First-principles data

LDA gives GaNaSe$_{2}$ (I$\bar{4}$2d, No. 122) (remark: doubtful: it includes the strain energy of another functional's geometry) a formation energy of -0.8 eV per atom.

PBEsol+SOC gives Au$_{4}$V (C2/m, No. 12) a magnetization M of 0.0 μ_B/atom. As measured, Au4V (phase not stated) has a saturation moment per atom of 0.166 μB (4.2 K, at 44 kOe, ordered by annealing under compression).

HISS gives ZnNiY$_{2}$ (Amm2, No. 38) a calculated energy gap of 0.0 eV.

PBEsol+D3 predicts that LaFI$_{2}$ (P6$_{3}$/mmc, No. 194) has a CBM effective mass of 1.49 m₀.

HSE06 gives Ag$_{3}$PSe$_{4}$ (P$\bar{4}$3m, No. 215) (remark: doubtful) a calculated min. direct gap of 0.944 eV.

r2SCAN gives CaIr$_{2}$SiPb (I4mm, No. 107) a V/N of 20 A^3/atom.

PBEsol gives cubic BaF2 (Fm-3m) (-1% biaxial strain in the (001) plane) (remark: without LO-TO splitting) an ω$_{max}$(Γ) of 251 cm^-1. As measured, unstrained BaF2 (fluorite, Fm-3m) has a highest zone-centre phonon of 240.9 cm⁻¹ (single crystal, 300 K, Raman spectroscopy).

r2SCAN gives Y2LiSi2 (P4/mbm) a V/N of 22 A^3/atom.

PET-MAD-S 1.6 (machine-learned potential) gives CdInF$_{3}$ (Pm$\bar{3}$m, No. 221) a V/N of 17 A^3/atom.

PET-OMat-S (machine-learned potential) predicts that Pt$_{2}$Mo$_{5}$W (P$\bar{4}$m2, No. 115) has a formation energy of -0.1 eV per atom.

LDA gives WAu$_{2}$S$_{4}$ (I$\bar{4}$2m, No. 121) a stiffness matrix element C13 of 26.36 GPa, a stiffness matrix element C33 of 32.17 GPa, a stiffness matrix element C44 of 21.80 GPa and a Poisson's ratio from the Hill-averaged bulk and shear moduli of 0.255.

rev-vdW-DF2 gives CuC$_{2}$NH$_{2}$Br (P$\bar{1}$, No. 2) (+1.2% (010) biaxial strain) a V/N of 14 A^3/atom. Experimentally, unstrained CuC2NH2Br (P-1) has a volume of 13.89 Å³/atom (120 K, diffraction).

CHGNet 0.3.0+D3(BJ) (machine-learned potential) predicts that AlCl3 (R-3) (at 6 GPa) has a V/N of 19 A^3/atom. Measurements on AlCl3 (C2/m) at ambient pressure find a volume of 22.09 Å³/atom (diffraction).

PET-OMat-S (machine-learned potential) gives Cd$_{3}$BeSe$_{2}$Te$_{2}$ (Cmm2, No. 35) a formation energy of -0.5 eV per atom.

WC predicts that SnTi$_{4}$N$_{2}$O (P$\bar{6}$m2, No. 187) has a calculated energy gap of 0.0 eV.

MACE-MPA-0 (machine-learned potential) predicts that NbTi$_{2}$Sb (P4/mmm, No. 123) has a formation energy of -0.3 eV per atom.

HSE06 gives Sn$_{7}$InNi$_{4}$ (P$\bar{4}$3m, No. 215) a K$_{0}$ of 92 GPa.

PBEsol predicts that MoHf$_{2}$N$_{3}$ (Immm, No. 71) (remark: without LO-TO splitting) has an ω$_{max}$(Γ) of 549 cm^-1.

OFR2 gives Mg2Si2PAs3 (C2) a hole effective mass m$_{h}$* harmonically averaged over directions of 0.284 m₀.

PET-OMat-S (machine-learned potential) gives NaLi2BiCl6 (R3) (remark: without LO-TO splitting) an ω$_{max}$(Γ) of 261 cm^-1.

SG4 gives anti-rutile dititanium nitride a V/N of 12 A^3/atom. In the lab, it shows a volume of 12.37 Å³/atom (diffraction).

PBEsol gives Al$_{4}$Se$_{3}$STe$_{2}$ (C2, No. 5) (remark: doubtful: this method may have relaxed the cell to another structure than the given one) a V/N of 23 A^3/atom.

N12 predicts that Rb$_{6}$Cs$_{2}$TeSe$_{3}$ (Fmm2, No. 42) has a hole effective mass m$_{h}$* harmonically averaged over directions of 2.340 m₀, a G$_{Hill}$ of 5.63 GPa, a Young's modulus (Voigt–Reuss–Hill average) of 14.66 GPa, a highest Γ-point phonon frequency of the simulation cell of 96.02 cm^-1, a ΔE$_{mix}$ vs. P$\bar{4}$m2 CsRb$_{3}$Te$_{2}$ and P$\bar{4}$m2 CsRb$_{3}$Se$_{2}$ of 4.876 meV atom⁻¹ and a Poisson's ratio from the Hill-averaged bulk and shear moduli of 0.303.

r2SCAN predicts that HgBeMg$_{2}$Te$_{4}$ (P$\bar{4}$2m, No. 111) has a static dielectric constant ε$_{0}$ of 11.

r2SCAN gives Fe2BiSbO8 (Immm) a lowest zone-centre optic mode frequency (negative when imaginary) of 71.91 cm^-1.

PBEsol gives AlSc$_{3}$O (Pm$\bar{3}$m, No. 221) a Poisson's ratio from the Hill-averaged bulk and shear moduli of 0.235, an isotropic aggregate V$_{P}$ of 7.543 km s⁻¹, a transverse elastic wave velocity in the polycrystal of 4.439 km s⁻¹ and a Debye temperature Θ$_{D}$ from the average sound velocity of 576.8 K.

MACE-MPA-0 (machine-learned potential) gives RhMnCaP$_{2}$ (I$\bar{4}$m2, No. 119) (+0.5% [100] uniaxial strain) a strain energy E$_{s}$ of 0.226 meV atom⁻¹ and a stress along the uniaxial loading direction (positive for tension) of 0.920 GPa.

EAM (force field) gives Ti2TaW5 (C2/m) a V/N of 16 A^3/atom.

PBEsol predicts that CuGeF$_{6}$ (P$\bar{1}$, No. 2) (remark: doubtful) has a hole effective mass m$_{h}$* harmonically averaged over directions of 7.546 m₀.

LDA gives rhombohedral bismuth triselenide (R$\bar{3}$m, No. 166) (-1.5% [0001] uniaxial strain) a strain energy E$_{s}$ of 0.848 meV atom⁻¹ and a stress along the uniaxial loading direction (positive for tension) of -0.678 GPa.

PBEsol predicts that ZrNbAl6 (Cmmm) has a V/N of 16 A^3/atom.

BLYP gives NiRuMo$_{2}$ (I4/mmm, No. 139) a V/N of 15 A^3/atom.